Calculated properties

1. CsRbThBaS4 in P2/m: HSE mean atomic volume 33.1 A^3/atom
2. Ga₃Al₂AsN₂P₂ in Cm, monoclinic: r²SCAN mean atomic volume 16.4 A^3/atom
3. K2Ba2BiSb in P-4m2, 1 + 1 superlattice: r²SCAN (remark: doubtful) reciprocal of the direction-averaged inverse hole effective mass 1.212 m₀
4. HfVInN in P-3m1, trigonal: PBEsol+DMFT maximum PM-phase persistent d-shell moment 0.202 μ_B, largest instantaneous d-shell magnetic moment 1.815 μ_B, quasiparticle mass renormalization 1.194
5. LiAlTe2 in I4/mcm: GGA-PBEsol (remark: without LO-TO splitting) highest optical phonon frequency at Γ 340 1/cm
6. RuCu₈ in I4/mmm, tetragonal: GGA-PBEsol mean atomic volume 11.6 A^3/atom
7. Sr3CaS3O in P4/mmm: DD-RSH-CAM calculated bandgap energy 4.29 eV
8. ilmenite-type NiTiO₃, uniaxial [0001] strain of -1.5%: B3LYP (remark: not the ground state) mean atomic volume 10.2 A^3/atom; vs lab value: unstrained NiTiO3 (R-3): volume = 10.11 Å³/atom (diffraction)
9. ZnGa2Te2Se2 in C2: rSCAN (remark: doubtful: it includes the strain energy of another functional's geometry) E_form -0.61 eV/atom
10. W₅Pt in Cmmm, orthorhombic: EAM (force field) (remark: doubtful: it relaxed to a cell whose proportions differ from the given one's by over 8%) lowest zone-centre optic mode frequency (negative when imaginary) 87.76 1/cm
11. Ba₂Zn₄Bi₃P in C222, orthorhombic, biaxial ε_∥ = -1.5%, (001) plane: r²SCAN lowest zone-centre optic mode frequency (negative when imaginary) 45.38 1/cm
12. Sc₂GeSe in P6₃/mmc, hexagonal, at the lattice parameters of Sc₂GeTe: r²SCAN (remark: without LO-TO splitting) highest optical phonon frequency at Γ 268 1/cm